DFT results

Task: estimate the PBE+D4 result for InAlAsSb in Pmm2.
Answer: average volume per atom 28.7 A^3/atom

Q: What does rev-vdW-DF2 give for cubic tungsten(VI) oxide (ε_[001] = -1%, uniaxial)?
A: The average volume per atom is 13.6 A^3/atom.
In the lab, unstrained WO3 (P21/c) shows a volume of 13.22 Å³/atom (diffraction).

Q: What does PET-MAD-S 1.6 (machine-learned potential) give for TaNbSb2O10 in Pm (-2.4% biaxial strain in the (001) plane)?
A: The average volume per atom is 13.3 A^3/atom.

Task: estimate the MACE-MPA-0 (machine-learned potential) result for Cs₂BrI in P4/mmm, no. 123.
Answer: average volume per atom 46.4 A^3/atom

Task: estimate the PBEsol result for Re₃Ir in I4/mmm, no. 139.
Answer: average volume per atom 14.4 A^3/atom

Task: estimate the MACE-MPA-0 (machine-learned potential) result for CaCu5-type YCo₅.
Answer: average volume per atom 13.8 A^3/atom
In experiments on it, the volume is 13.88 Å³/atom (diffraction).

Task: estimate the SevenNet-0+D3(BJ) (machine-learned potential) result for In₃Ga₃S₂Se₄ in Cm, no. 8 (under biaxial strain of -2.25% in the (001) plane).
Answer: average volume per atom 25.2 A^3/atom

Q: What does PBE give for RuFeGa₂ in P4/mmm, no. 123 (P = 6 GPa)?
A: The average volume per atom is 12.8 A^3/atom.

Q: What does PET-OMAD-S (machine-learned potential) give for Ge₁₅Si in P3m1, no. 156 (under biaxial strain of -2.4% in the (0001) plane)?
A: The average volume per atom is 21.8 A^3/atom.

Q: What does MACE-MPA-0 (machine-learned potential) give for HfSnO₄ in Pnc2, no. 30?
A: The average volume per atom is 12.4 A^3/atom.

Q: What does PBEsol give for SiGe₅ in I-4m2, no. 119?
A: The average volume per atom is 22.2 A^3/atom.

Task: estimate the PBE result for Y₃TlZnP₄ in P-43m, no. 215 (under biaxial strain of -0.8% in the (001) plane).
Answer: average volume per atom 30.1 A^3/atom

Task: estimate the rev-vdW-DF2 result for As2SiMoO8 in Pm.
Answer: average volume per atom 14.6 A^3/atom

Q: What does Stillinger-Weber (force field) give for Zn₃S₂Se in P3m1, no. 156 (under biaxial strain of +1.2% in the (11-20) plane)?
A: The average volume per atom is 21.1 A^3/atom.

Task: estimate the PET-MAD-S 1.6 (machine-learned potential) result for InCuH₂O₂ in P-4m2, no. 115 (P = 2 GPa).
Answer: average volume per atom 10.7 A^3/atom

Task: estimate the MEAM (force field) result for Fe₂CoMn in R3m, no. 160 (under biaxial strain of -1% in the (0001) plane).
Answer: average volume per atom 11.6 A^3/atom